PBE predicts that S substituting for N (site 2 of 3) in Sc3InN4 (space group Fmmm) (1 in 16) has a computed widest gap near the Fermi level of 0.819 eV and a computed gap between filled and empty levels of 0.000 eV. PBEsol gives a neutral missing oxygen atom (site 2 of 2) in beta-K2CO3 (space group C2/c) (36-atom cell) a computed widest gap near the Fermi level of 2.706 eV and a computed gap between filled and empty levels of 2.706 eV. PBEsol predicts that Mg2GaAl3O8 (magnesium gallium aluminum oxide) (space group Cm) has a computed widest gap near the Fermi level of 3.370 eV and a computed gap between filled and empty levels of 3.370 eV. HSE06@PBE gives Mg2SSe (space group I-4m2) a computed widest gap near the Fermi level of 3.618 eV and a computed gap between filled and empty levels of 3.618 eV. PBE gives SnGe2C3 (space group Cc) a computed widest gap near the Fermi level of 1.474 eV and a computed gap between filled and empty levels of 1.474 eV. As measured, undoped RuS2 (pyrite, Pa-3) has a band gap of 1.3 eV (indirect, approximate, optical absorption). B3LYP predicts that a selenium atom occupying a sulfur lattice site in pyrite-type RuS2 (1 in 32) has a computed widest gap near the Fermi level of 2.133 eV and a computed gap between filled and empty levels of 2.133 eV. HSE06@PBE gives MgCdZn4O6 (space group P3m1) a computed widest gap near the Fermi level of 2.156 eV and a computed gap between filled and empty levels of 2.156 eV. When undoped AlN (zincblende, F-43m) is measured, the band gap is 5.34 eV. PBE predicts that a neutral N vacancy in AlN (space group F-43m) (32-atom cell) (remark: doubtful: the moment doesn't fit the electron count, so bands are partly filled on this k-mesh) has a computed widest gap near the Fermi level of 2.609 eV and a computed gap between filled and empty levels of 0.000 eV. r2SCAN gives a neutral silver-on-sodium antisite in NaAgSe (sodium silver selenide) (space group P4/nmm) (24-atom cell) a computed widest gap near the Fermi level of 0.307 eV and a computed gap between filled and empty levels of 0.307 eV. LDA predicts that Mo substituting for Ta in Au3TaS2Te2 (space group Cmm2) (under -0.8% of biaxial strain in the (010) plane (on the ordered crystal's own axes), 1 in 4) has a computed widest gap near the Fermi level of 0.595 eV and a computed gap between filled and empty levels of 0.000 eV. HSE06 gives a vanadium atom occupying a silicon lattice site (site 2 of 2) in ZrSiC2 (space group P3m1) (1 in 8) a computed widest gap near the Fermi level of 1.447 eV, a computed gap between filled and empty levels of 0.000 eV, a net spin moment of the cell of 1 μB and a largest spin moment on one atom of 0.110 μB. B3LYP predicts that HfSi4C5 (space group I-4) has a computed widest gap near the Fermi level of 3.222 eV and a computed gap between filled and empty levels of 3.222 eV. PBE+D3(BJ) predicts that Nb substituting for W (site 1 of 3) in W2Se3S (space group Cm) (8.33% Nb) has a computed widest gap near the Fermi level of 0.852 eV and a computed gap between filled and empty levels of 0.000 eV. As measured, undoped GaN (wurtzite, P63mc) has a band gap of 3.5 eV (300 K). PBE gives C substituting for N in wurtzite GaN (space group P63mc) (1 in 18) a computed widest gap near the Fermi level of 1.923 eV and a computed gap between filled and empty levels of 0.000 eV. PW91 predicts that ordered Sc0.5Ga0.5N (space group P3m1) has a computed widest gap near the Fermi level of 2.236 eV and a computed gap between filled and empty levels of 2.236 eV. HSE06@PBE gives AgAl5S8 (silver aluminum sulfide) (space group F-43m) a computed widest gap near the Fermi level of 2.470 eV and a computed gap between filled and empty levels of 2.470 eV. PBE predicts that a neutral selenium-on-sulfur antisite in a sheet of MoSSe (36-atom cell) has a computed widest gap near the Fermi level of 1.578 eV and a computed gap between filled and empty levels of 1.578 eV. vdW-DF-C09 gives a bromine atom occupying a sulfur lattice site in MgCdSSe (space group R3m) (1 in 7) a computed widest gap near the Fermi level of 1.683 eV and a computed gap between filled and empty levels of 0.000 eV. PBE gives As substituting for S in Mo2SSe3 (space group P3m1) (1 in 4) a computed widest gap near the Fermi level of 0.447 eV and a computed gap between filled and empty levels of 0.000 eV. rVV10 gives I substituting for Te in Mo2S2SeTe (space group P3m1) (11.1% I) a computed widest gap near the Fermi level of 0.244 eV and a computed gap between filled and empty levels of 0.000 eV. HSE06@PBE gives a neutral missing oxygen atom (site 3 of 6) in ordered Hf0.75Zr0.25O2 (space group Amm2) (24-atom cell) a computed widest gap near the Fermi level of 3.488 eV and a computed gap between filled and empty levels of 2.216 eV. In experiments on undoped Na2PdC2 (P-3m1), the smallest direct gap is 2.09 eV (powder, diffuse reflectance). HSE06 gives a boron atom occupying a carbon lattice site in Na2PdC2 (sodium palladium carbide) (space group P-3m1) (under -1.2% of biaxial strain in the (0001) plane (on the ordered crystal's own axes), 16.7% B) a computed widest gap near the Fermi level of 0.815 eV, a computed gap between filled and empty levels of 0.000 eV, a net spin moment of the cell of 1 μB and a largest spin moment on one atom of 0.239 μB. PBEsol predicts that Pb substituting for Al in MgScAlO4 (space group R3m) (1 in 4) has a computed widest gap near the Fermi level of 2.098 eV and a computed gap between filled and empty levels of 0.000 eV. HSE06@PBE predicts that a neutral tin-on-germanium antisite (site 3 of 3) in ordered Sn1.5Ge1.5N4 (space group Pm) (28-atom cell) has a computed widest gap near the Fermi level of 1.880 eV and a computed gap between filled and empty levels of 1.880 eV.